Simulation summary

| compound | symmetry | system | method | volume [Å³ per atom] | experiment |
|---|---|---|---|---|---|
| LaAg | Pm-3m | - | rSCAN | 27.8 | volume = 26.58 Å³/atom (diffraction) |
| GaInBP₃ | P3m1 | - | DFT (PBEsol) | 18.8 | - |
| Hf₂Pd | I4/mmm | - | DFT (PBEsol) | 18.8 | volume = 19.48 Å³/atom (diffraction) |
| rock-salt yttrium monoselenide | - | -2% (001) biaxial strain | PET-MAD-S 1.6 (machine-learned potential) | 23.1 | unstrained YSe (Fm-3m): volume = 23.19 Å³/atom (diffraction) |
| ordered In₀.₅Al₀.₅P | P-4m2 | +1.6% (100) biaxial strain | GFN1-xTB (tight binding) | 24.2 | - |
| omega-titanium | - | at 8 GPa | GFN1-xTB (tight binding) | 17.4 | Ti (P63/mmc) at ambient pressure: volume = 17.66 Å³/atom (diffraction) |
| TaRuCN | P3m1 | - | MACE-MPA-0 (machine-learned potential) | 11.1 | - |
| vanadium arsenide | P6₃/mmc | - | PET-OMAD-S (machine-learned potential) | 14.7 | - |
| bcc Sn | Im-3m | - | PET-MAD-S 1.6 (machine-learned potential) | 26.6 | Sn (I41/amd): volume = 27.05 Å³/atom (diffraction) |
| cubic boron arsenide | F-43m | - | DFT (PBE) | 13.9 | volume = 13.63 Å³/atom (diffraction) |
| ordered In₀.₅Sc₀.₅N | P-4m2 | - | DFT-LDA | 14.4 | - |
| B1 zirconium carbide | - | - | DFT (PBE) | 13.0 | volume = 12.98 Å³/atom (298 K, diffraction) |